r²SCAN run on CsAgCl2 (Cmcm) finished: cell parameter a = 4.414 angstrom, b = 19.26 angstrom, cell length c = 5.646 angstrom, D_calc = 4.314 g/cm^3, average nearest-neighbor distance = 2.797 angstrom, minimum nearest-neighbour distance = 2.530 angstrom [expt.: a = 4.374, b = 19.199, c = 5.685 Å (diffraction, on the paper's own axes)]
GGA-PBEsol run on YPtGa4 (Cmcm), (110) slab, thickness t = 4.1 Å (remark: doubtful) finished: DOS within ~0.2 eV of EF = 0.504 states/eV per atom
r²SCAN run on Zn6AgTi7O21 (R3), far pair finished: cell parameter a = 13.54 angstrom, cell length c = 13.79 angstrom, minimum Ag–Ag separation = 6.378 angstrom
r²SCAN run on Ni3Fe (P4/mmm), (110) slab, thickness t = 7.0 Å finished: WF = 4.69 eV
HSE06 run on MgHgZn2S4 (Cm) finished: mean separation ⟨d⟩ between sulfur and its 4 closest neighbors = 2.431 angstrom
HISS run on ordered PbS0.25Se0.75 (C2/m), (010) slab, thickness t = 6.4 Å finished: ionization potential (IP) = 4.84 eV
LDA run on Mn2NiAl3 (P4/mmm), (110) surface, 7.8 Å film (remark: doubtful: it includes the strain energy of another functional's geometry) finished: surface formation energy = 2.43 J/m²
PET-OMat-S (machine-learned potential) run on Ba4OBr6 (P63mc), Cs_Ba (10-fold site), 1 out of 16 finished: substitution energy E_sub = 2.14 eV
GGA-PBEsol run on Hf5NbAl2C4 (P3m1), neutral Va_Hf (site 3 of 5), supercell size: 36 atoms finished: average outward displacement of the defect's nearest neighbors = 0.104 angstrom, largest atomic shift in the host crystal = 0.106 angstrom
r²SCAN+rVV10 run on WMo3Se6Te2 (Cm) finished: cell parameter a = 6.720 angstrom, b = 26.93 angstrom, cell length c = 3.360 angstrom
GGA-PBEsol run on ordered Ta0.5Nb0.5W (P4/mmm), Ti_Nb, 1 out of 8 finished: DOS within ~0.4 eV of EF = 0.778 states/eV per atom
HSE06 run on AgCuNiSn (P21/m), (010) slab, thickness t = 6.5 Å (remark: doubtful) finished: DOS within ~0.2 eV of EF = 0.324 states/eV per atom
HSE06 run on In6GaAs6Sb (Cm), Si substituting for As (site 2 of 6), 1 in 18 (remark: doubtful) finished: substitution energy E_sub = 1.85 eV
r²SCAN run on Cr4SnS8 (F-43m), (001) slab, thickness t = 10.0 Å finished: magnetization M = 0.92 Bohr magnetons per atom
TM run on bismuth(III) telluride (Bi2Te3) (Pnma), ultrathin sheet, 1 monolayer finished: E_vac − E_CBM = 4.07 eV [expt.: Bi2Te3 (R-3m): electron affinity 5.2 eV]
r²SCAN run on Cu7Si (Fm-3m), As_Si, 1 out of 4 finished: DOS within ~0.4 eV of EF = 0.263 states/eV per atom
HISS run on scandium thiophosphate (ScPS4) (P-1), ultrathin sheet, 2 monolayers finished: calculated bandgap = 3.43 eV
MGGAC run on skutterudite BaFe4Sb12 finished: DOS within ~0.4 eV of EF = 0.338 states/eV per atom, spin polarisation in the vicinity of the Fermi level = -90.93 %, largest local magnetic moment (spin contribution) = 0.793 μB
GGA-PBEsol run on ScPt5Zn4 (P4/mmm) finished: calculated bandgap = 0.00 eV
DSH run on Mg2Zn6S7Se (P3m1) finished: calculated largest energy gap near the Fermi level = 3.476 eV, calculated electronic gap between occupied and empty levels = 3.476 eV
r²SCAN+D4 run on hexagonal Sb2Te, Lu substitutional on Sb (site 1 of 3), sublattice concentration 1/24 finished: substitution energy E_sub = -1.38 eV
r²SCAN+SOC run on ZrTa2Al4 (I4/mmm), (101) slab, thickness t = 12.6 Å finished: WF = 4.56 eV
revTPSS run on H-phase Ti2AlC, W_Ti, 1 out of 16 (remark: doubtful: it includes the strain energy of another functional's geometry) finished: substitution energy E_sub = 0.69 eV
r²SCAN run on MgAl2SeS3 (Cm) finished: ΘD (elastic) = 346.3 K
GGA-PBEsol run on VNi3Se4 (P-43m), Ta_V, 1 out of 4 finished: DOS within ~0.4 eV of EF = 0.849 states/eV per atom
r²SCAN+rVV10 run on PdPt5B4 (C2) finished: calculated bandgap = 0.00 eV
GGA-PBEsol run on Mg2Cd2HgTe5 (Imm2), (100) slab, thickness t = 6.9 Å finished: E_vac − E_CBM = 3.66 eV
r²SCAN run on BeHg4Se3TeS (C2) finished: D_calc = 7.392 g/cm^3, average nearest-neighbor distance = 2.520 angstrom, cell parameter a = 5.902 angstrom, b = 31.00 angstrom, cell length c = 5.932 angstrom, β (conventional cell) = 90.16 degrees
HSE06 run on Na4NiTeO6 (P-1) finished: calculated largest energy gap near the Fermi level = 3.920 eV, calculated electronic gap between occupied and empty levels = 3.920 eV, largest local magnetic moment (spin contribution) = 1.736 μB
EAM (force field) run on Pd3Ni (P63/mmc), (0001) slab, thickness t = 8.8 Å finished: surface formation energy = 1.53 J/m²
WC run on Mg4Zn4S3O2SeTe2 (Pmm2) finished: DOS within ~0.4 eV of EF = 0.082 states/eV per atom
GGA-PBEsol run on TlSbO4 (Cmmm), (100) slab, thickness t = 10.3 Å finished: WF = 7.01 eV